First-principles data

According to DFT-PBEsol, VCrFe4Pt18 [I4/mmm] (-2.4% biaxial strain in the (001) plane) (remark: not the ground state) has a total magnetic moment per atom of 0.88 Bohr magnetons per atom.
According to r²SCAN+SOC, Nb$_{2}$MoSe$_{6}$ [#12] (remark: doubtful) has a mean density of states in a window of roughly ±0.2 eV centred on E$_{F}$ of 0.284 states/eV per atom.
Experiment gives TiS2 (P-3m1) a formation enthalpy of -407 kJ/mol (powder, thermochemical tables of Kubaschewski et al.). According to DFT (LDA), TiS$_{2}$ [#136] has a formation energy per atom of -1.37 eV per atom.
According to DFT-r2SCAN, ZrPtSi [Pnma] (+1.2% uniaxial strain along [100]) has an elastic strain energy of 1.676 meV atom⁻¹ and a uniaxial normal stress (compression negative) of 2.698 GPa.